PBEsol predicts that HfSi$_{2}$GeO$_{8}$ (space group Pm) has an atomic volume of 13.9 Å3/atom. CHGNet 0.3.0 (machine-learned potential) gives Cu2InGaSe4 (space group I-4) (+3% biaxial strain in the (001) plane, other dimensions held) a strain energy per atom of 14.94 meV/atom and a mean in-plane normal stress in the tension-positive convention of 3.066 GPa. PBEsol gives YSc2AlN4 (space group I4/mmm) (+2% uniaxial strain along [100]) (remark: doubtful: the gap is so narrow that the bands may be inverted) an effective mass of electrons of 0.23 m_0. LAK predicts that TaRe (space group P4/nmm) has a DOS within ~0.2 eV of E$_{F}$ of 0.585 states/eV per atom and an average Fermi velocity of 3.633 10⁵ m/s. PBE+D3(BJ) predicts that Al2AsSb (space group R3m) (+1.5% shear strain between [1-100] and [0001]) has a strain energy per atom of 0.556 meV/atom and a shear stress of 0.455 GPa. non-SCC DFTB (tight binding) gives 21R-SiC (space group R3m) an atomic volume of 10.5 Å3/atom. When SiC (P3m1) is measured, the volume is 10.33 Å³/atom (diffraction). PBEsol gives Ga$_{3}$ScO$_{6}$ (space group Cm) (-3.6% biaxial strain in (001), no Poisson relaxation) a theoretical band gap of 3.22 eV. LAK gives ordered Ti$_{0.5}$Zr$_{0.5}$N (space group P$\bar{6}$m2) an atomic volume of 11.1 Å3/atom. PBEsol predicts that wurtzite CuH has a modulus of rigidity (Hill average) of 34.60 GPa, a Hill-averaged Young's modulus of 95.16 GPa, an elastic stiffness coefficient c$_{44}$ of 37.28 GPa, a Hill-averaged Poisson ratio of 0.375 and a longitudinal sound velocity v$_{l}$ (polycrystalline) of 4.991 km s⁻¹. WC predicts that CSi5N8 (space group F-43m) has an effective mass of electrons of 0.46 m_0. PET-OMAD-S (machine-learned potential) predicts that PbGe (space group P6$_{3}$mc) (under 4.5 GPa) has an atomic volume of 28.9 Å3/atom. GW (G₀W₀@PBE) gives GeZrO4 (space group P-4m2) a theoretical band gap of 2.01 eV.